Computed values

We ran DFT (r2SCAN) on HgZn3SSe3 (Cm) (+2.4% biaxial strain in the (001) plane, other dimensions held) and found that its electron effective mass is 0.09 electron masses.

When CdZnHfSe4 (I-4) is calculated with hybrid DFT (HSE06), the electron effective mass is 0.53 electron masses.

When copper(II) hexafluorotitanate (I4/m, tetragonal) is calculated with DFT-PBEsol, the lowest optical phonon at the zone centre (negative if imaginary) is -26.19 cm⁻¹.

When Mo$_3$NbHf$_2$ (R$\bar{3}$m, rhombohedral) is calculated with DFT (r2SCAN), the density of states within about 0.2 eV of the Fermi level is 0.559 states/eV per atom, the shear modulus (Hill average) is 68.19 GPa, the Young's modulus (Hill average) is 182.8 GPa, the elastic constant C11 is 292.5 GPa, the elastic constant C12 is 152.6 GPa and the elastic constant C13 is 135.1 GPa.

We ran PET-MAD-S 1.6+D3(BJ) (machine-learned potential) on carbon disulfide (P4$_2$/mnm, tetragonal) (remark: doubtful: it relaxed to a cell whose proportions differ from the given one's by over 8%) and found that its volume is 26.6 Å³ per atom.

When NaPuCO5 (P63/mmc) (+1.2% biaxial strain in the (11-20) plane) is calculated with DFT (r2SCAN), the largest spin moment on one atom is 2.417 μB, the energy relative to the unstrained cell is 1.029 meV/atom and the mean in-plane stress, positive in tension is 1.043 GPa.

We ran DFT-PBEsol on Zr$_2$SrBaO$_6$ (Amm2, orthorhombic) (remark: doubtful: the result may have an error that comes from the set-up or the analysis) and found that its electron effective mass is 0.58 electron masses.

We ran hybrid DFT (HSE06) on YSnGe (P63/mmc) and found that its volume is 24.8 Å³ per atom.

We ran DFT (r2SCAN) on barium metaniobate (Pmma, orthorhombic) and found that its onset of strong absorption (10 per μm) is 3.295 eV, its reflectance at 589 nm is 17.72 %, its refractive index at 589 nm is 2.454, its extinction coefficient at 589 nm is 0.000, its refractive index at 193 nm is 1.619 and its extinction coefficient at 193 nm is 0.921.

We ran DFT (r2SCAN) on Al$_5$IrCoTa (Pmm2, orthorhombic) and found that its bulk modulus is 164 GPa.

When Mg2NiGaO6 (R3) (+1% biaxial strain in the (0001) plane) is calculated with PBEsol+DMFT, the largest lasting moment of a d shell in the paramagnet is 0.066 μB, the largest instantaneous moment of a d shell is 1.209 μB and the mass enhancement of the quasiparticles is 1.048.

We ran DFT (r2SCAN) on plutonium dodecaboride (Fm$\bar{3}$m, cubic) (under uniaxial strain of +3% in the [001] direction, other dimensions fixed) and found that its computed band gap is 0.00 eV.

When In$_2$CF$_2$ (R$\bar{3}$m, rhombohedral) is calculated with rev-vdW-DF2, the volume is 14.6 Å³ per atom.

We ran DFT (r2SCAN) on FeMoSc (Imma, orthorhombic) and found that its density of states within about 0.2 eV of the Fermi level is 0.705 states/eV per atom, its spin polarisation near the Fermi level is 8.73 % and its largest spin moment on one atom is 1.796 μB.

We ran TPSSh on ordered In$_{0.75}$Ga$_{0.25}$S (Cm, monoclinic) ((100) in-plane biaxial strain of -1%) and found that its computed band gap is 1.79 eV.

We ran r²SCAN+D3(BJ) on beta-oxygen and found that its largest spin moment on one atom is 0.660 μB and its energy relative to the C2/m structure is 4.33 meV/atom.

When PtSn$_2$TaS$_8$ (P2/m, monoclinic) ((001) in-plane biaxial strain of +1%) is calculated with DFT (LDA) (remark: doubtful: the average over energy may be far from the value at the Fermi level itself, and can even change the other way), the density of states within about 0.4 eV of the Fermi level is 0.237 states/eV per atom.

When AlNi$_4$Y$_2$Si$_3$ (P$\bar{4}$m2, tetragonal) ((001) in-plane biaxial strain of -1.6%) is calculated with DFT (r2SCAN) (remark: doubtful), the density of states within about 0.2 eV of the Fermi level is 0.520 states/eV per atom.

When ordered Hg$_{0.6}$Cd$_{0.4}$S (R3m, rhombohedral) is calculated with hybrid DFT (HSE06), the computed smallest direct gap is 0.871 eV.

We ran r²SCAN+D3(BJ) on W$_3$S$_4$Se$_2$ (P3m1, trigonal) and found that its lattice constant a is 3.209 Å, its lattice constant c is 19.50 Å, its density is 7.997 g/cm³ and its mean distance to the nearest neighbour is 2.448 Å.

When Al$_2$NiCo$_3$ (Cm, monoclinic) ((100) in-plane biaxial strain of -1.6%) is calculated with HSEsol, the density of states within about 0.2 eV of the Fermi level is 0.283 states/eV per atom, the spin polarisation near the Fermi level is -16.39 % and the largest spin moment on one atom is 1.790 μB.

When AlN (R3m) is calculated with hybrid DFT (HSE06), the computed smallest direct gap is 5.596 eV. When AlN (F-43m) is measured, the smallest direct gap is 5.93 eV (film, spectroscopic ellipsometry).

We ran r²SCAN+rVV10 on 1T-platinum diselenide (P$\bar{3}$m1, trigonal) and found that its density of states within about 0.2 eV of the Fermi level is 0.142 states/eV per atom and its energy relative to the P21/c structure is -120.2 meV/atom.

When CdMn3Se2Te2 (R3m) is calculated with DFT (r2SCAN) (remark: not the ground state), the formation energy is -0.69 eV per atom.